With DFT-LDA, we obtain for ordered Ga0.75Al0.25P0.75As0.25 (Pmm2, no. 25) (remark: doubtful: it includes the strain energy of another functional's geometry) a formation energy of -0.4 eV per atom.
Experiment gives La4Ti3O12 (R-3) a band gap of 3.95 eV (powder, diffuse reflectance onset). With DSH, we obtain for La4Ti3O12 (R-3, no. 148) a theoretical VBM–CBM gap of 5.5 eV.
With HISS+SOC, we obtain for the MgHfNiZn (110) surface (F-43m, no. 216) (4.4-Å-thick slab) (remark: doubtful) a mean density of states in a window of roughly ±0.2 eV centred on E_F of 0.531 states/eV per atom.
With DFT (r2SCAN), we obtain for InGaSe2 (P-1) a Debye temperature Θ_D from the average sound velocity of 158.8 K.
Calculations on ordered Mg0.4Zn0.1Cd0.5Se0.8Te0.2 (Cm, no. 8) with DFT (r2SCAN) (remark: doubtful: it includes the strain energy of another functional's geometry) yield a formation energy of -0.9 eV per atom.
With DFT (r2SCAN), we obtain for a neutral vacant Sr site in Sr2Rh3Pt (R-3m, no. 166) (cell size N_atoms = 24) a mean density of states in a window of roughly ±0.4 eV centred on E_F of 1.006 states/eV per atom.
With DFT (r2SCAN), we obtain for the Sc3Cu3SiGe2 (10-10) surface (P-62m, no. 189) (11.1-Å-thick slab) an electron work function of 3.1 eV.
Calculations on the (110) surface of Ta4Mo5 (I4/mmm) (13.6 Å film) with hybrid DFT (HSE06) yield an electron work function of 4.7 eV.
Calculations on a neutral vacant In site (site 2 of 3) in ordered In0.375Al0.625P0.125As0.875 (Pm, no. 6) (cell size N_atoms = 32) with DFT-LDA (remark: doubtful: the moment doesn't fit the electron count, so bands are partly filled on this k-mesh) yield a total spin magnetic moment of the cell of 0.694 μ_B and a largest atomic spin magnetic moment of 0.120 μ_B.
Calculations on CaF2-type CoSi2 with PBEsol+DMFT yield a largest persistent d-electron local moment in the paramagnet of 0.016 μ_B and a largest unscreened (instantaneous) d-shell local moment of 1.274 μ_B.
Calculations on rock-salt YS (Fm-3m) with SCAN yield a mean density of states in a window of roughly ±0.4 eV centred on E_F of 0.453 states/eV per atom.
With hybrid DFT (HSE06), we obtain for Rb2PdBr2ClI (Amm2, no. 38) a theoretical VBM–CBM gap of 2.4 eV.
With hybrid DFT (HSE06), we obtain for the (001) surface of La2Pd2Au3 (C2/m) (20.1 Å film) a theoretical VBM–CBM gap of 0.0 eV.
With hybrid DFT (HSE06), we obtain for Fe4Rh5Zn (P4/mmm, no. 123) a theoretical VBM–CBM gap of 0.0 eV.
With DFT (PBEsol), we obtain for Ba2HfSe4 (P21/m, no. 11) a formation energy of -1.7 eV per atom.
Calculations on the Ca8Rh (111) surface (Fm-3m, no. 225) (12.7-Å-thick slab) with r²SCAN+SOC yield a theoretical VBM–CBM gap of 0.0 eV.